DFT results

crystal & space group & theory & mean atomic volume [A^3/atom] & experiment \\
\hline
hexagonal Ni2SrGe & #194 & DFT (PBEsol) & 18.6 & - \\
cubic YbCaSi & #216 & r²SCAN+rVV10 & 29.0 & - \\
cubic AuNa & #225 & r²SCANh & 26.1 & - \\
trigonal Ti5Al2N8H2 & #164 & r2SCAN meta-GGA & 9.6 & - \\
hexagonal Mo2Zr2SiC3 & #194 & DFT (PBEsol) & 12.5 & - \\
FeAl(BO3)2 & C2 & r²SCAN+U & 8.9 & - \\
monoclinic La4GeI5 & #12 & r²SCAN+rVV10 & 38.3 & - \\
trigonal TaHfYO6 & #149 & r²SCANh & 13.1 & - \\
monoclinic Cu2LuO4 & #15 & r²SCAN+U & 10.5 & - \\
tetragonal BeNd2RaO5 & #140 & r2SCAN meta-GGA & 13.8 & - \\
orthorhombic Pd2Li2H3 & #65 & r2SCAN meta-GGA & 9.0 & - \\
ScMg9N2 & R3m & DFT (PBEsol) & 18.7 & - \\
wurtzite BAs & P63mc & HSE06 hybrid DFT & 13.6 & BAs (F-43m): volume 13.63 Å³/atom (diffraction) \\
hexagonal WGe2 & #180 & r2SCAN meta-GGA & 15.1 & - \\
Bi2SnS4 & R-3m & HSE06+D3 & 24.4 & - \\
monoclinic VNbTe2Cl6O2F8 & #6 & r²SCAN+rVV10 & 18.2 & - \\
tetragonal Au2CuO4 & #88 & HSE06 hybrid DFT & 15.6 & - \\
schiavinatoite (NbBO4) & - & r2SCAN meta-GGA & 8.9 & volume 8.81 Å³/atom (diffraction) \\
tetragonal AlTc3Mo2W & #131 & r2SCAN meta-GGA & 14.9 & - \\
rhombohedral CaGeB2O6 & #148 & r2SCAN meta-GGA & 10.0 & - \\
trigonal Bi2Mg2Ba & #164 & r2SCAN meta-GGA & 34.3 & volume 33.63 Å³/atom (diffraction) \\
bixbyite Al2O3 & - & r2SCAN meta-GGA & 8.8 & Al2O3 (R-3c): volume 8.47 Å³/atom (diffraction) \\
monoclinic Rb3KLi2Y2O2F10 & #15 & r²SCAN+rVV10 & 15.9 & - \\
Sc2WB6 & P63/mmc & r2SCAN meta-GGA & 9.3 & - \\
rhombohedral Ni2O3 & #148 & r²SCAN+U & 9.1 & - \\
orthorhombic Zr2CaSrO6 & #26 & r2SCAN meta-GGA & 13.4 & - \\
orthorhombic Bi2Rb3SbF12 & #33 & r2SCAN meta-GGA & 16.9 & - \\
orthorhombic NbTlSe3 & #36 & r²SCAN+rVV10 & 26.6 & - \\
AcHO & R-3m & r2SCAN meta-GGA & 17.7 & - \\
monoclinic V3InO9 & #12 & r²SCAN+rVV10 & 11.7 & - \\
hexagonal GaK3Cs3Sb3 & #194 & HSE06+D3 & 37.8 & - \\
monoclinic Zn3Se2S & #9 & r2SCAN meta-GGA & 21.6 & - \\